Calculations on WSi (space group P213, No. 198) with hybrid DFT (HSE06) yield a volume per atom of 14.3 Å³ per atom.
Calculations on Rh3Ag (space group Cmmm, No. 65) (on the lattice of Pd3Ag) with HISS yield a calculated energy gap of 0.00 eV.
Calculations on HgGe2ZnTe4 (space group C2/m, No. 12) with DFT (r2SCAN) yield a calculated energy gap of 0.00 eV.
With DFT (PBEsol), we obtain for KF (space group P63/mmc) a calculated direct band gap of 5.439 eV. Experimentally, KF (rocksalt, Fm-3m) has a band gap of 10.7 eV.
Calculations on CdO (space group P3221, No. 154) (on the lattice of HgO) with mBEEF yield a density of states within about 0.4 eV of the Fermi energy of 0.168 states/eV per atom.
With DFT-LDA, we obtain for MoAs (space group P-6m2) (on the lattice of MoP) a density of states within about 0.2 eV of the Fermi energy of 0.380 states/eV per atom and a ⟨vF⟩ of 6.318 10⁵ m/s.
Calculations on Co2RuSn (space group Fm-3m, No. 225) with r2SCAN+SOC yield a density of states within about 0.2 eV of the Fermi energy of 0.595 states/eV per atom, a max. atomic spin moment ms of 1.730 μ_B and a magnitude of the largest atomic orbital magnetic moment of 0.081 μ_B.
Calculations on Mn2NiPt9 (space group P-3m1, No. 164) (+0.8% biaxial strain in the (0001) plane) with DFT (r2SCAN) yield a density of states within about 0.4 eV of the Fermi energy of 0.818 states/eV per atom, a spin polarisation near the Fermi level of -9.27 %, a max. atomic spin moment ms of 4.147 μ_B, an energy relative to the unstrained structure of 2.399 meV atom⁻¹ and a half-trace of the in-plane stress tensor (compression negative) of 3.043 GPa.
With PET-MAD-S 1.6 (machine-learned potential), we obtain for wurtzite MgTe (space group P63mc) (-2% uniaxial strain along [11-20]) a volume per atom of 33.6 Å³ per atom. In the lab, unstrained MgTe (P63mc) shows a volume of 32.42 Å³/atom (diffraction).
Calculations on BaMgAu2Ga2 (space group P-3m1, No. 164) with DFT (r2SCAN) yield an E_form of -0.64 eV per atom.
Calculations on CaHfTiPt2 (space group I-4m2) with SCAN+rVV10 yield an E_form of -1.07 eV per atom.
Calculations on Mo3Rh2Pt (space group P4/mmm, No. 123) (on the lattice of V3Rh2Pt) with DFT (r2SCAN) yield a density of states within about 0.2 eV of the Fermi energy of 0.596 states/eV per atom, an isotropically averaged Drude plasma energy of 6.006 eV, a Drude ħω_p (ab-plane component) of 6.527 eV, a (ρλ)_avg over directions of 10.50 10⁻¹⁶ Ω m², an ab-plane ρ × λ of 9.102 10⁻¹⁶ Ω m² and a bulk resistivity × MFP, c direction of 15.13 10⁻¹⁶ Ω m².
Calculations on chalcopyrite CuBSe2 (space group I-42d) with HISS+SOC yield a volume per atom of 16.8 Å³ per atom.
With DFT (PBEsol), we obtain for Ba2GeO4 (space group I4/mmm, No. 139) (+1% uniaxial strain along [001]) an energy relative to the unstrained structure of 0.613 meV atom⁻¹ and a uniaxial stress σ (positive in tension) of 1.318 GPa.
Calculations on CaLiBi (space group I4/mmm, No. 139) with WC yield an E_form of -0.75 eV per atom.
Calculations on MgScPdCu (space group F-43m, No. 216) with hybrid DFT (HSE06) (remark: without LO-TO splitting) yield an ω_max(Γ) of 267 cm-1.
Calculations on 211 MAX phase V2AlC with rVV10 yield a density of states within about 0.2 eV of the Fermi energy of 0.586 states/eV per atom.
With rVV10, we obtain for eta-Hf3N2 (space group R-3m) a density of states within about 0.2 eV of the Fermi energy of 0.292 states/eV per atom.
With DFT (PBEsol), we obtain for TiSi3C4 (space group Amm2, No. 38) an E_form of -0.13 eV per atom.
Calculations on Y2Ag3Pt3P2 (space group Fmm2, No. 42) with DFT (PBEsol) yield a density of states within about 0.4 eV of the Fermi energy of 0.406 states/eV per atom, a Hill shear modulus of 49.77 GPa, a VRH-averaged elastic modulus E of 132.1 GPa, a maximum phonon frequency at Γ (simulation cell) of 377.4 cm-1, a mixing energy relative to YPt3P and YAg3P in the P4mm structure of 77.94 meV atom⁻¹ and an isotropic Poisson ratio (VRH) of 0.328.
Calculations on NaCu2AsTe4 (space group I-42m, No. 121) with PBEsol+D3 (remark: doubtful: it includes the strain energy of another functional's geometry) yield an E_form of -0.05 eV per atom.
With DFT (PBEsol), we obtain for A15 Mo3Sn (space group Pm-3n, No. 223) (+1.6% biaxial strain in the (110) plane) a wavenumber of the lowest-lying optical phonon at the Brillouin zone centre (negative if imaginary) of 97.18 cm-1.
With DFT (PBEsol), we obtain for SrCuBi (space group P63/mmc, No. 194) a volume per atom of 26.8 Å³ per atom.
With PET-OMAD-S+D3(BJ) (machine-learned potential), we obtain for InGaAl2N4 (space group R-3m, No. 166) (-1% uniaxial strain along [0001]) a volume per atom of 9.4 Å³ per atom.